Computed values

[DFT (PBEsol)] CrMnO4 (No. 11): mean atomic volume = 10.1 A^3/atom; vs experimental value: CrMnO4 (Cmcm): volume = 12.84 Å³/atom (298 K, diffraction)
[DFT (PBEsol)] CsNaF2 (R-3m), +1.5% biaxial strain in the (0001) plane, other dimensions held (remark: doubtful): direction-averaged hole mass mh (harmonic mean) = 2.352 m_e
[r2SCAN+D3(BJ)] trigonal lithium niobate, uniaxial strain ∥ [1-100]: -1%: direction-averaged hole mass mh (harmonic mean) = 1.907 m_e
[DFT (r2SCAN)] ordered Ge0.5Si0.5O2 (No. 82): calculated energy band gap = 5.07 eV
[MACE-MPA-0 (machine-learned potential)] As3BaLa3S (No. 187) (remark: without LO-TO splitting): maximum zone-center phonon frequency (no LO-TO splitting) = 241 cm^-1
[DFT (PBE)] Cu2GaAlO4 (P2/m): smallest first-neighbour distance of oxygen = 1.875 Å, largest O–ligand distance in the first coordination shell = 2.023 Å
[PBE+D3(BJ)] ordered MoTe0.75S1.25 (No. 8), (100) biaxial strain, ε = -0.5%: mean atomic volume = 19.7 A^3/atom
[DFT (r2SCAN)] GeSi5 (Pmma), -0.8% uniaxial strain along [010]: cell parameter a = 11.62 Å, b lattice parameter = 3.841 Å, lattice constant c = 5.483 Å, crystallographic density Dx = 2.891 g/cc, average nearest-neighbour interatomic distance = 2.356 Å, smallest first-neighbour distance of silicon = 2.346 Å